monoclinic MgSbTe$_2$Br [C2/m] was studied in PET-OMat-S (machine-learned potential), where its formation energy equals -0.66 eV atom⁻¹.

monoclinic Ba$_4$RhAsBrCl [P2/m] (+2% uniaxial strain along [010]) was studied in PBEsol0, where its computed direct gap E$_g$,dir equals 2.078 eV.

tetragonal Ti$_2$Pt [I4/mmm] was studied in PET-OMAD-S (machine-learned potential), where its shear modulus (VRH average) equals 72.52 GPa, its Young's modulus (Voigt–Reuss–Hill average) equals 188.5 GPa, its second-order elastic constant C$_{11}$ equals 219.4 GPa, its second-order elastic constant C$_{12}$ equals 146.7 GPa, its second-order elastic constant C$_{13}$ equals 111.9 GPa and its second-order elastic constant C$_{33}$ equals 232.0 GPa.

trigonal HgCd$_5$Se$_2$Te$_4$ [P3m1] was studied in DFT-HSE06, where its computed energy gap equals 0.79 eV.

Within MACE-MPA-0 (machine-learned potential), tetragonal ordered TiGe$_{0.25}$Si$_{1.75}$ [P4mm] is found to have a formation energy of -0.36 eV atom⁻¹.

As measured, BiNbO4 (P-1) has a volume of 13.55 Å³/atom (diffraction). Within DFT-r2SCAN, orthorhombic BiNbO$_4$ (bismuth niobate) [Cmc2$_1$] is found to have a volume of 13.9 A^3/atom.

Li2CdSnTe2Se2 [Fmm2] was studied in HISS, where its ω$_{max}$(Γ) of the simulation cell equals 348.3 cm^-1 and its alloy formation enthalpy from the I$\bar{4}$2m parent compounds Li$_2$CdSnTe$_4$ and Li$_2$CdSnSe$_4$ equals 12.97 meV/atom.

tetragonal Mn$_2$CoGa [P4mm] (on the lattice of Mn2CoAl) was studied in DFT-r2SCAN, where its frequency of the lowest Γ-point optical mode (negative values denote imaginary frequencies) equals 179.5 cm^-1.

orthorhombic V$_6$Mo$_3$Al$_2$Zn [Immm] was studied in WC, where its computed energy gap equals 0.00 eV.

Within DFT-r2SCAN, orthorhombic MoZnB$_4$ [Immm] is found to have a density of states N(E) averaged over approximately E$_F$ ± 0.2 eV of 0.303 states/eV per atom, a Drude ħω_p (rms average over x, y and z) of 4.117 eV and a (ρλ)_avg over directions of 13.43 10⁻¹⁶ Ω m².

tetragonal ordered Ga$_{0.2}$Al$_{0.8}$As [I$\bar{4}$m2] was studied in PET-OMAD-S (machine-learned potential), where its shear modulus (VRH average) equals 36.59 GPa, its Young's modulus (Voigt–Reuss–Hill average) equals 92.79 GPa, its isotropic Poisson ratio (VRH) equals 0.268, its Vickers hardness H$_V$ from an empirical formula equals 5.525 GPa, its polycrystalline longitudinal elastic wave velocity v$_l$ equals 5.365 km/s and its polycrystalline shear wave velocity equals 3.021 km/s.

Within GFN1-xTB (tight binding), trigonal Ge$_3$Si$_2$C [P3m1] is found to have a bulk modulus of 86 GPa.

Within DFT-PBEsol, rhombohedral PtCoO$_2$ [R$\bar{3}$m] (at 15 GPa) is found to have a density of states N(E) averaged over approximately E$_F$ ± 0.2 eV of 0.153 states/eV per atom and a mean carrier speed at the Fermi energy of 6.805 10⁵ m/s.

tetragonal Ir$_2$Co$_4$AlGa$_5$ [I4/mmm] was studied in HSE12s, where its density of states N(E) averaged over approximately E$_F$ ± 0.4 eV equals 0.278 states/eV per atom, its spin polarization near the Fermi level equals -39.36 % and its largest local spin magnetic moment μ$_{spin}$ equals 1.855 Bohr magnetons.

monoclinic CaCd$_4$Se$_4$Te [Cm] was studied in r2SCAN+D3(BJ) (remark: doubtful: it includes the strain energy of another functional's geometry), where its formation energy equals -0.92 eV atom⁻¹.

tetragonal ordered Hf$_{1.5}$Ti$_{0.5}$Pd [P4mm] (-2.4% biaxial strain in the (001) plane, other dimensions held) was studied in TM, where its density of states N(E) averaged over approximately E$_F$ ± 0.2 eV equals 0.633 states/eV per atom, its strain energy per atom equals 23.62 meV/atom and its mean in-plane stress σ$_∥$ (positive = tensile) equals -8.862 GPa.